First-principles data

Formula; Space group; System; Functional; Remark; Vacuum work function [eV]; observed
rock salt indium arsenide; No. 225; (001)-oriented surface, 11.5 Å film; LDA; -; 4.8; InAs (zincblende, F-43m): work function = 4.55 eV
KMnFeAs₂; No. 67; (110)-oriented surface, 4.9 Å film; LDA; -; 3.8; -
HfWN₂; No. 187; (112̄0)-oriented surface, 7.4 Å film; GGA-PBE; -; 4.2; -
C; Fmmm; sheet, 1 layer; HSE; -; 4.3; C (P63/mmc): work function = 4.8 eV (film, 7 layers, Kelvin probe force microscopy in ultra-high vacuum)
KNaGe₇; No. 156; (112̄0)-oriented surface, 12.6 Å film; GGA-PBE; -; 2.7; -
WMo2Si6; C222; (001) surface, 6.6 Å film; LDA; -; 4.4; -
Ni₂Cu₃; No. 12; (001)-oriented surface, 11.8 Å film; LDA; -; 4.9; -
fcc nickel; -; (111)-oriented surface, 4.0 Å film; AM05; -; 4.9; work function = 5.35 eV (fcc, single crystal, (111) face, photoemission)
WMoSi4; C2/m; (100) surface, 7.8 Å film; GGA-PBE; -; 4.5; -
AgPb; No. 221; (110)-oriented surface, 10.4 Å film; r²SCAN; -; 4.1; -
Ir2B3; C2/m; (100) surface, 5.2 Å film; GGA-PBE; -; 5.6; -
alpha-tantalum hemicarbide; -; (101̄0)-oriented surface, 5.4 Å film; GGA-PBE; -; 3.7; -
β-calcium digermanide; -; (112̄0)-oriented surface, 8.0 Å film; GGA-PBE; doubtful; 3.6; -
AuAg; R-3m; (11-20) surface, 7.2 Å film; GGA-PBEsol; -; 4.7; -
NbTaC2; P4/mmm; (110) surface, 9.0 Å film; GGA-PBE; -; 3.5; -
ScGe2SbSe5; P3m1; sheet, 2 layers; rev-vdW-DF2; doubtful; 4.2; -